Calculated properties

| crystal | symmetry | system | functional | calculated bandgap [eV] | experiment |
|---|---|---|---|---|---|
| TiAs | P-6m2 | - | LDA+SOC | 0.00 | TiAs (P63/mmc): band gap = 0 eV (metallic, no gap) |
| ZrNb2Al | P4/mmm | - | HSE06 hybrid DFT | 0.00 | - |
| FrPdO2 | Cmcm | - | HISS | 0.00 | - |
| InSnAs | F-43m | - | GGA-PBEsol | 0.00 | - |
| VNi6In | P4/mmm | - | SCAN | 0.00 | - |
| Cd2HgZnS4 | R3m | +3% uniaxial strain along [1-100], other dimensions held | DSH+SOC | 1.84 | - |
| ordered W0.8Mo0.2C | Amm2 | - | PBEsol+DMFT | 0.00 | - |
| Nb5Ni | P4/mmm | - | r2SCAN meta-GGA | 0.00 | - |